DFT results

CuIr7 (Fm-3m) by DFT-HSE06 → volume 13.8 Å³/atom
C40H60N2O6 (P-1), under 1 GPa by r2SCAN+D3(BJ) (remark: without LO-TO splitting) → highest zone-center phonon frequency 3247 cm-1
TaCo3 (I4/mmm) by DFT-r2SCAN (remark: doubtful: it includes the strain energy of another functional's geometry) → formation energy -0.04 eV/atom
tetragonal CHN by r2SCAN+D3(BJ) → volume 12.8 Å³/atom
BaSrPb4 (P2/m) by DFT-HSE06 → calculated band gap 0.00 eV
Co2IrPd (P21/m) by DFT-PBEsol → density of states within about 0.2 eV of the Fermi level 1.214 states/eV per atom, spin polarisation near the Fermi level -19.37 %, largest spin moment on one atom 1.844 μB
Ba2CaB6O12 (R-3) by MACE-MPA-0 (machine-learned potential) → volume 13.2 Å³/atom; vs measured: volume 12.48 Å³/atom (diffraction)
TiMoReSe6 (P3m1) by r2SCAN+rVV10 → lattice constant a 3.390 Å, lattice constant c 18.91 Å, density 7.092 g/cm³, mean distance to the nearest neighbour 2.532 Å
GaAl7As8 (Pmm2) by PET-OMAD-S (machine-learned potential) → formation energy -0.41 eV/atom
Co3Ag2Cu2 (Cm), under 15 GPa by MVS → density of states within about 0.2 eV of the Fermi level 0.700 states/eV per atom, spin polarisation near the Fermi level -64.06 %, largest spin moment on one atom 1.866 μB
Ti4TaCrB4 (P3m1) by DFT-HSE06 → density of states within about 0.2 eV of the Fermi level 0.308 states/eV per atom, spin polarisation near the Fermi level -13.45 %, largest spin moment on one atom 2.984 μB
CoNi4Ag3 (P4mm), +1.5% (100) biaxial strain by DFT-r2SCAN → net magnetic moment 0.55 μB/atom
ZrMoWN3 (Imm2), same cell size and shape as ZrMoCrN3 by DFT-r2SCAN → density of states within about 0.2 eV of the Fermi level 0.441 states/eV per atom
Mg4Pt2GaPb (P-6m2) by DFT-PBEsol → calculated band gap 0.00 eV
Fe3Cu (Cmcm) by PET-OMat-S (machine-learned potential) → shear modulus (Hill average) 32.44 GPa, Young's modulus (Hill average) 91.11 GPa, highest zone-centre vibration of the computed cell 285.5 cm⁻¹, energy relative to the P63/mmc order -25.68 meV/atom, Poisson's ratio (Hill average) 0.404, longitudinal speed of sound in a polycrystal 4.967 km/s
SnW2O8 (P-3m1) by HSE06+D3 → mean electron effective mass 2.02 m_e
Zn3Sb2 (C2/m) by DFT-PBEsol → volume 24.4 Å³/atom
y-Y2Si2O7, +0.5% (010) biaxial strain by DFT-HSE06 → calculated band gap 7.04 eV
Rh2TiGe (Fm-3m) by rSCAN → formation energy -0.70 eV/atom
PtAu2AgIn2 (R3m), under 3 GPa by DFT-r2SCAN → volume 20.6 Å³/atom
BaSrAg2PSb (Imm2) by SevenNet-0 (machine-learned potential) → shear modulus (Hill average) 17.20 GPa, Young's modulus (Hill average) 45.98 GPa, Poisson's ratio (Hill average) 0.337, longitudinal speed of sound in a polycrystal 3.473 km/s, transverse speed of sound in a polycrystal 1.724 km/s, elastic Debye temperature 188.8 K
Ti2FeCo (P4/mmm) by r2SCAN+SOC → density of states within about 0.2 eV of the Fermi level 0.511 states/eV per atom, largest spin moment on one atom 1.187 μB, largest orbital moment on one atom, in size 0.034 μB
LuNiGa5 (P4/mmm), +3% biaxial strain in the (001) plane by DFT-HSE06 → density of states within about 0.2 eV of the Fermi level 0.338 states/eV per atom, energy relative to the unstrained cell 16.28 meV/atom, mean in-plane stress, positive in tension 4.812 GPa
H8NC3Cl (P21/c), +1.2% uniaxial strain along [010] by DD-RSH-CAM → calculated band gap 9.33 eV
BiGaO3 (R-3c) by DFT-r2SCAN → volume 11.7 Å³/atom
C17H22B10 (P-1), under 1 GPa by rev-vdW-DF2 → calculated band gap 1.90 eV
Cu2ZnSnS2Se2 (P1) by DFT-PBEsol → formation energy -0.43 eV/atom
Hf2ZrS4Te2 (P3m1) by DFT-r2SCAN (remark: doubtful: it includes the strain energy of another functional's geometry) → formation energy -1.53 eV/atom
Ba6Zn2AgIn3 (Immm) by r2SCAN+SOC → density of states within about 0.4 eV of the Fermi level 0.783 states/eV per atom
TiMoReS6 (Cm), +3.6% uniaxial strain along [100] by r2SCAN+D3(BJ) → density of states within about 0.2 eV of the Fermi level 0.173 states/eV per atom, energy relative to the unstrained cell 1.861 meV/atom, uniaxial stress, positive in tension 0.827 GPa
Co3CuNi4 (P4/mmm) by DFT-r2SCAN → formation energy 0.00 eV/atom
BiNbO4 (C2/c) by DFT-r2SCAN → mean electron effective mass 1.16 m_e